- MgZnS2 in #33, temperature: 300: DFT-HSE06 maximum directional lattice thermal conductivity κ_lat at room temperature (BTE with HSE06 force constants) 13.33 W/(m K), mean phonon thermal conductivity κph at room temperature for isotopically pure material (Boltzmann transport, HSE06) 13.17 W/(m K), relative contribution of four-phonon processes to the scattering of heat-carrying modes at room temperature, from the Boltzmann transport equation with HSE06 8.5 %, phonon MFP at 50% of cumulative κL at room temperature from the HSE06 Boltzmann transport equation 170.6 nm, lattice thermal conductivity κa at room temperature (Boltzmann transport, HSE06 hybrid functional) 12.20 W/(m K), κL along b at room temperature (BTE, HSE06) 12.69 W/(m K)
- GaSiO3 in P-31m: DFT-HSE06 maximum directional lattice thermal conductivity κ_lat at room temperature (BTE with HSE06 force constants) 50.75 W/(m K)
- PtSnTe in P213: DFT-HSE06 maximum directional lattice thermal conductivity κ_lat at room temperature (BTE with HSE06 force constants) 11.82 W/(m K)
- titanium trisulphide in #11, temperature: 300: HSE06+D3 maximum directional lattice thermal conductivity κ_lat at room temperature (BTE with HSE06 force constants) 19.46 W/(m K), mean phonon thermal conductivity κph at room temperature for isotopically pure material (Boltzmann transport, HSE06) 11.11 W/(m K), relative contribution of four-phonon processes to the scattering of heat-carrying modes at room temperature, from the Boltzmann transport equation with HSE06 11.1 %, phonon MFP at 50% of cumulative κL at room temperature from the HSE06 Boltzmann transport equation 33.5 nm, lattice thermal conductivity κa at room temperature (Boltzmann transport, HSE06 hybrid functional) 11.24 W/(m K), κL along b at room temperature (BTE, HSE06) 19.46 W/(m K) [measured: thermal conductivity 3.7 W/(m K) (polycrystal, 95% dense, 325 K, laser flash diffusivity)]
- layered hexagonal MgMoN2, temperature: 300: DFT-HSE06 maximum directional lattice thermal conductivity κ_lat at room temperature (BTE with HSE06 force constants) 73.61 W/(m K), mean phonon thermal conductivity κph at room temperature for isotopically pure material (Boltzmann transport, HSE06) 73.14 W/(m K), relative contribution of four-phonon processes to the scattering of heat-carrying modes at room temperature, from the Boltzmann transport equation with HSE06 1.7 %, phonon MFP at 50% of cumulative κL at room temperature from the HSE06 Boltzmann transport equation 90.4 nm, lattice thermal conductivity κa at room temperature (Boltzmann transport, HSE06 hybrid functional) 73.61 W/(m K), κL along b at room temperature (BTE, HSE06) 73.61 W/(m K)
- LiMn(PO4)(OH) in P-1, temperature: 300: DFT-HSE06 (remark: without scattering by spins) maximum directional lattice thermal conductivity κ_lat at room temperature (BTE with HSE06 force constants) 6.37 W/(m K), mean phonon thermal conductivity κph at room temperature for isotopically pure material (Boltzmann transport, HSE06) 5.23 W/(m K), lattice thermal conductivity κa at room temperature (Boltzmann transport, HSE06 hybrid functional) 5.20 W/(m K), κL along b at room temperature (BTE, HSE06) 5.32 W/(m K), c-axis lattice thermal conductivity at room temperature from the Boltzmann transport equation with HSE06 4.57 W/(m K)
- Cu2ZnGeTe2S2 in #5: DFT-HSE06 maximum directional lattice thermal conductivity κ_lat at room temperature (BTE with HSE06 force constants) 5.61 W/(m K)
- Ge3As2P in #12, temperature: 300: HSE06+D3 maximum directional lattice thermal conductivity κ_lat at room temperature (BTE with HSE06 force constants) 28.41 W/(m K), mean phonon thermal conductivity κph at room temperature for isotopically pure material (Boltzmann transport, HSE06) 16.44 W/(m K), relative contribution of four-phonon processes to the scattering of heat-carrying modes at room temperature, from the Boltzmann transport equation with HSE06 5.0 %, phonon MFP at 50% of cumulative κL at room temperature from the HSE06 Boltzmann transport equation 79.1 nm, lattice thermal conductivity κa at room temperature (Boltzmann transport, HSE06 hybrid functional) 7.16 W/(m K), κL along b at room temperature (BTE, HSE06) 28.41 W/(m K)
- α-copper(II) orthovanadate, temperature: 300: DFT-HSE06 (remark: without scattering by spins) maximum directional lattice thermal conductivity κ_lat at room temperature (BTE with HSE06 force constants) 11.06 W/(m K), mean phonon thermal conductivity κph at room temperature for isotopically pure material (Boltzmann transport, HSE06) 6.60 W/(m K), lattice thermal conductivity κa at room temperature (Boltzmann transport, HSE06 hybrid functional) 8.17 W/(m K), κL along b at room temperature (BTE, HSE06) 3.59 W/(m K), c-axis lattice thermal conductivity at room temperature from the Boltzmann transport equation with HSE06 6.71 W/(m K)
- CrVO4-type vanadium(III) orthophosphate in #63, temperature: 300: DFT-HSE06 (remark: without scattering by spins) maximum directional lattice thermal conductivity κ_lat at room temperature (BTE with HSE06 force constants) 25.24 W/(m K), mean phonon thermal conductivity κph at room temperature for isotopically pure material (Boltzmann transport, HSE06) 21.26 W/(m K), lattice thermal conductivity κa at room temperature (Boltzmann transport, HSE06 hybrid functional) 25.24 W/(m K), κL along b at room temperature (BTE, HSE06) 19.56 W/(m K), c-axis lattice thermal conductivity at room temperature from the Boltzmann transport equation with HSE06 18.91 W/(m K)
- TlPt2S3 in #164, temperature: 300: HSE06+D3 maximum directional lattice thermal conductivity κ_lat at room temperature (BTE with HSE06 force constants) 4.32 W/(m K), mean phonon thermal conductivity κph at room temperature for isotopically pure material (Boltzmann transport, HSE06) 3.26 W/(m K), relative contribution of four-phonon processes to the scattering of heat-carrying modes at room temperature, from the Boltzmann transport equation with HSE06 8.1 %, phonon MFP at 50% of cumulative κL at room temperature from the HSE06 Boltzmann transport equation 22.0 nm, lattice thermal conductivity κa at room temperature (Boltzmann transport, HSE06 hybrid functional) 4.32 W/(m K), κL along b at room temperature (BTE, HSE06) 4.32 W/(m K)
- Al6C3N2 in #166: DFT-HSE06 maximum directional lattice thermal conductivity κ_lat at room temperature (BTE with HSE06 force constants) 46.49 W/(m K)